Simulation summary

## CrNb3S6 [P6322]
r2SCAN meta-GGA results
bulk modulus K: 90 GPa

## AgTe5 [Cmcm], (001) surface
r²SCAN+rVV10 results
E_surf: 0.3 J m-2

## tetragonal Y₂PPo [I4₁/amd]
r2SCAN meta-GGA results
atomic volume: 27 Å3/atom

## orthorhombic K₂SiAs₂ [Ibam], temperature: 100
r2SCAN meta-GGA results
lattice thermal conductivity along the c axis at 100 K (BTE, r2SCAN): 8.10 W/(m K)

## Ag2InGaS4 [I-4]
HSE06+D3 results
ΔHf: -0.6 eV per atom

## tetragonal V₂CeCaO₈ [I4̄m2]
r²SCAN+rVV10 results
ΔHf: -3.1 eV per atom

## rhombohedral GaFe₈ [R3̄]
r²SCAN, from the optical spectrum results
intraband plasma frequency: 5.59 eV

## orthorhombic ReBiO₄ [Cmcm]
r2SCAN meta-GGA results
net magnetization: 0.0 μB/atom

## zinc-blende MgS
HSE06 hybrid DFT results
theoretical electronic band gap: 4.5 eV

## SrLaFeRuO6 [Pc], (010) surface
r2SCAN meta-GGA results
E_surf: 1.4 J m-2

## rhombohedral KSbO₃ [R3̄]
rev-vdW-DF2 results
ρ: 4.44 g cm⁻³
signed distance to the hull of all other phases (positive above): -84 meV atom⁻¹

## hexagonal Ga₂InAu₂ [P6₃/mmc]
r2SCAN meta-GGA results
atomic volume: 20 Å3/atom

## trigonal Ga₃AuMg₂ [P3m1]
r2SCAN meta-GGA results
net magnetization: 0.0 μB/atom

## In2TeSe4 [I4/m]
HSE06 hybrid DFT results
theoretical Eg^dir: 2.20 eV

## HfV2O6 [C2/m]
r²SCANh results
remark: the magnetic order is undecided
net magnetization: 0.0 μB/atom

## Rb3TeSe2 [P-62m]
G0W0@r²SCAN results
remark: or more
G0W0 electron effective mass along the heaviest direction: 50 m_e

## monoclinic Dy₃Pr₂Si₄ [P2₁/c]
r2SCAN meta-GGA results
ρ: 6.68 g cm⁻³
signed distance to the hull of all other phases (positive above): -29 meV atom⁻¹
total density of states (TDOS) at EF: 0.66 per eV per atom

## cubic Ni₃Si(110) slab [Pm3̄m], no spin
r²SCAN+rVV10 results
work function Φ: 4.8 eV

## BiSbTeSe2 [R3m]
HSE06 hybrid DFT results
theoretical Eg^dir: 0.62 eV
measured: BiSbTeSe2 (tetradymite solid solution, R-3m): band gap 0.3 eV (77 K, scanning tunneling spectroscopy)

## Zr3Te2S4 [P3m1]
Boltzmann equation in r²SCAN+rVV10 results
proportion of κL due to wave-like phonon tunnelling at 300 K (Boltzmann equation, r2SCAN): 1.17 %
mean relative phonon linewidth at 300 K (dispersion-corrected r2SCAN): 2.1 %

## tetragonal InZnAgTe₃ [I4̄2d]
HSE06 hybrid DFT results
theoretical electronic band gap: 1.2 eV

## orthorhombic Hg₂MgSe₃ [Imm2]
r²SCAN+rVV10 results
highest AO figure of merit for longitudinal acoustic waves: 73.07 10⁻¹⁵ s³/kg
maximum n⁷p²/(ρv) for Brillouin scattering: 788.3 10⁻⁹ m² s/kg
pressure coefficient of the mean refractive index: -19.47 10⁻³ per GPa
largest stress-optical coefficient: 34.9 per TPa

## tetragonal Co₂BaGe₂ [I4/mmm]
DFT (PBEsol) results
atomic volume: 19 Å3/atom

## orthorhombic Mo₂Nb₂Ta(131) slab [Cmcm]
r2SCAN meta-GGA results
E_surf: 2.9 J m-2